HSE06 run on triclinic C9H11AlO2S (space group P-1) finished: calculated smallest valence-to-conduction band separation at the same k-point = 4.94 eV, calculated electronic band gap Eg with SOC included = 4.94 eV
HSE06 run on monoclinic Cr2N (dichromium nitride) (space group P2/c) finished: calculated smallest valence-to-conduction band separation at the same k-point = 0.65 eV
HSE06 run on monoclinic BaHfCl6 (space group C2/c) finished: calculated smallest valence-to-conduction band separation at the same k-point = 5.26 eV, calculated electronic band gap Eg with SOC included = 5.20 eV, calculated smallest direct gap including spin–orbit coupling (SOC) = 5.24 eV
HSE06 run on monoclinic Ce(SH)2Br (space group P2_1/m) finished: calculated smallest valence-to-conduction band separation at the same k-point = 3.57 eV
r2SCAN run on trigonal AcZnGeH (space group P3m1) finished: calculated smallest valence-to-conduction band separation at the same k-point = 1.35 eV, calculated electronic band gap Eg with SOC included = 0.48 eV
HSE06 run on Sr2InTaO6 (space group Fm-3m) finished: calculated smallest valence-to-conduction band separation at the same k-point = 5.96 eV, calculated electronic band gap Eg with SOC included = 5.89 eV, calculated smallest direct gap including spin–orbit coupling (SOC) = 5.89 eV; vs expt.: Sr2InTaO6 (P21/c): band gap 3.84 eV (powder, diffuse reflectance)
r²SCAN+rVV10 run on orthorhombic Sr2GeS4 (space group Ama2) finished: calculated smallest valence-to-conduction band separation at the same k-point = 3.02 eV
HSE06 run on Cs2Ag2GeS4 (space group Fddd) finished: calculated smallest valence-to-conduction band separation at the same k-point = 3.10 eV, calculated electronic band gap Eg with SOC included = 3.07 eV
HSE06 run on Ca4Te3S (space group P2/c) finished: calculated smallest valence-to-conduction band separation at the same k-point = 2.26 eV, calculated electronic band gap Eg with SOC included = 2.02 eV, calculated smallest direct gap including spin–orbit coupling (SOC) = 2.02 eV
HSE06 run on monoclinic Rb3KMg2Sn2 (space group Pm) finished: calculated smallest valence-to-conduction band separation at the same k-point = 0.76 eV, calculated electronic band gap Eg with SOC included = 0.45 eV, calculated smallest direct gap including spin–orbit coupling (SOC) = 0.75 eV
HSE06 run on Ce(CN2)Cl (space group P21/m) finished: calculated smallest valence-to-conduction band separation at the same k-point = 4.29 eV
r2SCAN run on tetragonal GdVO4 (gadolinium vanadate) (space group P4/nbm) finished: calculated smallest valence-to-conduction band separation at the same k-point = 2.68 eV